Computed values

the RPA on the volume (on r²SCAN's orbitals) run on β-beryllium dihydroxide finished: V_0 (RPA) = 7.49 A^3/atom; vs experiment: volume 7.38 Å³/atom (diffraction)
r²SCAN run on KGeP (0001) surface (P6₃mc) finished: γ_surf = 0.5 J/m2
r²SCAN+rVV10 run on InSiS₃ (I4/m) finished: magnetic moment per atom = 0.0 μB/atom
r²SCAN+U run on Rb2V3O8 (P4bm), element: Na finished: average binding energy per Na atom in the voids = 0.90 eV, mean sodium intercalation potential = 0.90 V, volumetric strain ΔV/V_0 due to filling with Na = 0.1 %, sodium uptake in atoms per formula unit = 0.5